ScB2N3 in P6_3/m / vdW-DF3-opt2 / computed E_gap 1.32 eV
γ-MoC in P-6m2, +0.75% biaxial strain in the (0001) plane / DFT (r2SCAN) / cell parameter a 2.933 Å / c-axis length 2.809 Å / density 8.567 g/cm^3 / ⟨dNN⟩ 2.200 Å / shortest Mo nearest-neighbour distance 2.200 Å / longest Mo–neighbour distance in the first coordination sphere 2.200 Å [lab value: unstrained MoC (B_h, P-6m2): a = 2.903, c = 2.82 Å; unstrained MoC (γ, hexagonal, P-6m2): density 8.7 g/cm³]
KAg3CdC6N6 in P312 / MS1 / electron effective mass m* 0.61 m0
rock-salt ZnSe / MS-PBEl / N(E) within ~0.2 eV of EF 0.327 states/eV per atom / mean magnitude of the group velocity on the Fermi surface 4.491 10⁵ m/s
Ti3Si in Pmmn / hybrid DFT (HSE06) / N(E) within ~0.2 eV of EF 0.408 states/eV per atom
Sr4O2TeSe in Amm2 / MACE-MPA-0 (machine-learned potential) / formation energy from the elements -2.29 eV atom⁻¹
Y2AuAg3 in P4mm / TM / N(E) within ~0.2 eV of EF 0.404 states/eV per atom
Co2Pt2Ni3 in C2/m, +1.6% uniaxial strain along [010] / DFT (r2SCAN) / atomic volume 12.2 Å³/atom
Fe2Pt3Ni2 in Cm, -3% biaxial strain in the (010) plane / DFT (LDA) / net magnetization 1.03 Bohr magnetons per atom
ScRh4In3 in R-3m / MACE-MPA-0 (machine-learned potential) / lowest q = 0 optical phonon frequency ν_opt (minus sign if imaginary) 86.09 cm⁻¹
MnCuCoAl in F-43m / r2SCAN+rVV10 / formation energy from the elements -0.29 eV atom⁻¹
LaY2RhPd2Al3 in Amm2, +3% uniaxial strain along [001] / PBEsol+SOC / N(E) within ~0.2 eV of EF 0.686 states/eV per atom
CuAgAl2Te4 in Aem2 / MS2 (remark: doubtful: it includes the strain energy of another functional's geometry) / energy per atom referenced to the I-4 atomic arrangement 38.26 meV/atom
CdGeO3 in R-3c, at 20 GPa / DFT-PBEsol / atomic volume 9.6 Å³/atom [lab value: CdGeO3 (C2/c) at ambient pressure: volume 13.41 Å³/atom (diffraction)]
Ag2PbSiO4 in I-4, at 16 GPa / hybrid DFT (HSE06) / atomic volume 12.8 Å³/atom
C3H5NTe2 in P-1, at 4 GPa / PBEsol0 / computed E_gap 2.63 eV